Computed values

Formula & Space group & Case & measured & Theory & Remark & Result \\
\hline
La$_{2}$CoSiO$_{6}$ & P4/mmm, No. 123 & - & - & WC & - & magnetization M 0.17 μB/atom \\
InGaAl2O6 & R3 & - & - & LDA & - & average volume per atom 9.6 Å³ per atom \\
ordered In$_{0.25}$Ga$_{0.5}$Al$_{0.25}$As & P$\bar{4}$m2, No. 115 & -1.2% uniaxial strain along [100] & - & PBEsol & - & directionally averaged hole effective mass (harmonic mean) 0.073 m_e; total energy per atom referenced to zero strain 1.089 meV atom⁻¹; σ (uniaxial, tension positive) -1.217 GPa \\
RhNiCu & I4mm & - & - & SevenNet-0 (machine-learned potential) & - & wavenumber of the lowest-lying optical phonon at the Brillouin zone centre (negative if imaginary) 131.9 1/cm \\
CdSbAlS$_{4}$ & I$\bar{4}$, No. 82 & - & - & PET-OMAD-S (machine-learned potential) & - & formation energy -0.52 eV/atom \\
Ni & - & - & saturation moment per atom = 0.6 μB (bulk) & PW91 & - & magnetization M 0.61 μB/atom \\
B1 ZnTe & - & - & - & PBEsol & - & electronic density of states near the Fermi level (within about 0.2 eV) 0.496 states/eV per atom; ⟨v$_{F}$⟩ 6.754 10⁵ m/s \\
WMo$_{2}$N$_{3}$ & P$\bar{6}$m2, No. 187 & - & - & PET-MAD-S 1.6 (machine-learned potential) & - & elastic modulus C$_{44}$ 233.3 GPa; ν$_{H}$ 0.261; longitudinal wave speed c$_{L}$ in a polycrystal 6.819 km s⁻¹; v$_{t}$ (polycrystal) 3.877 km s⁻¹; elastic-constant Debye temperature T$_{D}$ 595.6 K \\
Ti$_{2}$ZrS$_{6}$ & P$\bar{3}$m1, No. 164 & - & - & r2SCAN & - & m$_{e}$* 0.71 m_e \\
InN & - & - & band gap = 0.7 eV (wurtzite, 298 K, approximate) & r2SCAN & doubtful: the gap is so narrow that the bands may be crossed or inverted & theoretical direct gap E$_{g}$,dir 0.065 eV \\
Ti$_{2}$TaMo$_{3}$ & Cmmm, No. 65 & +1% biaxial strain in the (001) plane & - & PBEsol & - & d$_{max}$ from Mo to its first coordination shell 3.208 Å; (001) out-of-plane strain -1.115 % \\
Y2PF3 & Cmmm & - & - & PET-MAD-S 1.6 (machine-learned potential) & - & formation energy -3.22 eV/atom \\
Ba$_{3}$Nb$_{2}$SnO$_{9}$ & P4/mmm, No. 123 & - & - & MACE-MPA-0 (machine-learned potential) & - & wavenumber of the lowest-lying optical phonon at the Brillouin zone centre (negative if imaginary) 62.28 1/cm \\
hexagonal-diamond Ge & P6$_{3}$/mmc, No. 194 & - & Ge (Fd-3m): shear modulus = 53.82 GPa (298 K, quasi-isotropic), Young's modulus = 131.1 GPa (298 K) & GFN1-xTB (tight binding) & - & Hill-averaged shear modulus G$_{H}$ 31.55 GPa; Young's modulus (Voigt–Reuss–Hill average) 82.28 GPa; elastic modulus C$_{11}$ 115.8 GPa; elastic modulus C$_{12}$ 54.57 GPa; elastic modulus C$_{13}$ 40.20 GPa; elastic modulus C$_{33}$ 128.1 GPa \\
Ga$_{2}$AlP$_{3}$ & Imm2, No. 44 & - & - & SCAN & - & theoretical direct gap E$_{g}$,dir 2.345 eV \\
MnCo3 & Pmmm & - & Co0.75Mn0.25 (alloy, Fm-3m): saturation moment per atom = 0.5 μB (magnetisation) & PBEsol & doubtful & magnetization M 0.32 μB/atom \\
Al$_{2}$B$_{3}$N$_{3}$P$_{2}$ & Cm, No. 8 & at 5 GPa & - & r2SCAN & - & d$_{max}$ from Al to its first coordination shell 1.888 Å; relative volume variation -2.443 % \\
MnFeCoNi & Amm2 & on the lattice of MnFeCoPd & - & PBEsol & - & theoretical E$_{gap}$ 0.00 eV \\
Li$_{4}$MgCr$_{3}$O$_{8}$ & R$\bar{3}$m, No. 166 & - & - & PBE+U & - & formation energy -2.41 eV/atom \\
CuMnVF$_{6}$ & P4$_{2}$nm, No. 102 & - & - & r2SCAN & - & average volume per atom 12.4 Å³ per atom \\
ZnSnO$_{2}$ & P4mm, No. 99 & - & - & PBE+D3(BJ) & - & density 5.332 g cm⁻³; ⟨d$_{NN}$⟩ 2.072 Å; unit-cell edge length a 3.884 Å; length of lattice vector c 4.461 Å; mean bond length between the Zn site and its 4 nearest neighbours 2.018 Å \\
MoVP$_{2}$I$_{2}$ & P$\bar{6}$m2, No. 187 & - & - & PBEsol & - & electronic density of states near the Fermi level (within about 0.2 eV) 0.900 states/eV per atom; degree of spin polarisation around E$_{F}$ 58.64 %; maximum local spin moment 1.393 μ_B \\
Sb2SeTe2 & - & sheet, +4.8% biaxial strain in its plane & - & PW91 & - & total energy per atom referenced to zero strain 32.60 meV atom⁻¹; average in-plane stress σ$_{2D}$ (+ tensile, − compressive) 3.211 N/m \\
GeSi3 & P2/m & +1% uniaxial strain along [100], other dimensions held & - & PET-OMAD-S (machine-learned potential) & - & wavenumber of the lowest-lying optical phonon at the Brillouin zone centre (negative if imaginary) 71.23 1/cm \\